DFT results

[DFT (r2SCAN)] Th3IrPt2Al3 in P-62m: mean atomic volume = 21 Å3/atom
[DFT (r2SCAN)] silicon tetrafluoride in No. 217: mass per unit volume = 2.24 g/cm³, cohesive energy Ec = 5.02 eV/atom [experiment: density 2.18 g/cm³]
[DFT (r2SCAN)] BeBN in No. 63: net spin moment = 0.0 Bohr magnetons per atom
[DFT (r2SCAN)] Be2PH in No. 166: mean atomic volume = 12 Å3/atom
[DFT (r2SCAN)] uranium iron nickel silicide (UFeNiSi2) in No. 129: bulk modulus K = 159 GPa
[evGW0] MgP4 in P21/c: calculated band gap Eg = 1.6 eV
[DFT (r2SCAN)] Cu2AgAcRa2O7 in No. 47: mean atomic volume = 15 Å3/atom
[hybrid DFT (HSE06)] strontium zirconium titanium oxide (Sr2ZrTiO6) in No. 87: calculated band gap Eg = 4.2 eV
[DFT-PBE] PtUTe in Imm2: mean atomic volume = 23 Å3/atom
[DFT (r2SCAN)] lithium thallium ruthenium oxide (Li4TlRuO6) in No. 5: mean atomic volume = 10 Å3/atom
[DFT (r2SCAN)] NaB3C in No. 127: mass per unit volume = 2.42 g/cm³, cohesive energy Ec = 5.62 eV/atom
[r2SCAN+rVV10] CrTc2O8 in C2/m: mean atomic volume = 13 Å3/atom
[DD-RSH-CAM with spin-orbit coupling] Rb2SbBrCl4 in No. 5: calculated bandgap difference (lowest direct − fundamental, DD-RSH-CAM) = 0.09 eV
[r2SCAN+rVV10] BaNiS2 in Cmcm: mean atomic volume = 24 Å3/atom [experiment: BaNiS2 (P4/nmm): volume 21.82 Å³/atom (diffraction)]
[hybrid DFT (HSE06)] MgNiO2HF in No. 156: net spin moment = 0.0 Bohr magnetons per atom
[r2SCAN+rVV10] Au2RbSbP2 in No. 15: mass per unit volume = 7.43 g/cm³, cohesive energy Ec = 3.33 eV/atom
[DFT-PBE] Lu3O4I in No. 166: formation energy from the elements = -3.1 eV/atom
[DFT (r2SCAN)] LiFe6PdN2 in Cm: formation energy from the elements = -0.2 eV/atom
[r2SCAN+rVV10] thallium mercury indium telluride (TlHgInTe4) in No. 82: net spin moment = 0.0 Bohr magnetons per atom
[r2SCAN+rVV10] KAgO2 in P21/c: mean atomic volume = 15 Å3/atom
[DFT (r2SCAN)] ordered Zr1.5Ti0.5Pt in No. 227: formation energy from the elements = -0.8 eV/atom
[DFT (r2SCAN)] lithium indium aluminum fluoride (Li2InAlF6) in No. 173: net spin moment = 0.0 Bohr magnetons per atom
[r2SCANh] LiBeB3N4 in Pm: calculated lowest direct bandgap = 5.16 eV, mass per unit volume = 1.97 g/cm³, energy above the convex hull of competing phases = 30 meV per atom
[DFT (r2SCAN)] Zn in P-3m1: mass per unit volume = 7.41 g/cm³, energy above the convex hull of competing phases = 15 meV per atom, cohesive energy Ec = 1.46 eV/atom, electronic DOS g(EF) = 0.21 per eV per atom [experiment: Zn (P63/mmc): cohesive energy 1.36 eV per atom (heat of atomization); Zn (distorted hcp, P63/mmc): density 7.13 g/cm³]